compound & space group & system & experimental value & functional & remark & average volume per atom [Å^3/atom] \\
\hline
ordered Mg0.25Zn0.75O & P3m1, #156 & -2.4% biaxial strain parallel to (11-20) & - & optB88-vdW & - & 11.9 \\
ordered Cs2Na0.5Li0.5SbCl6 & I4/mmm, #139 & under uniaxial strain of -2% in the [001] direction & - & PET-OMat-S+D3(BJ) (machine-learned potential) & - & 30.1 \\
CaCu5-type LaNi5 & - & - & volume 14.42 Å³/atom (diffraction) & LDA & - & 13.3 \\
TiFe3O6 & R3, #146 & +2% biaxial strain parallel to (0001) & - & SevenNet-0 (machine-learned potential) & - & 11.0 \\
Zn3S2Se & C222 & +1.2% uniaxial strain along [010] & - & Stillinger-Weber (force field) & doubtful: it relaxed to a cell whose proportions differ from the given one's by over 8% & 19.6 \\
CsRbCl8 & Pc & +1.5% biaxial strain in the (100) plane & - & MACE-MPA-0 (machine-learned potential) & - & 35.1 \\
TaNiGeSi & Pmn2_1, #31 & - & - & PET-OMat-S (machine-learned potential) & - & 14.8 \\
ordered SnS0.75Se1.25 & Cm, #8 & Cm ordering, 46% unlike pairs & - & PET-OMat-S+D3(BJ) (machine-learned potential) & - & 24.7 \\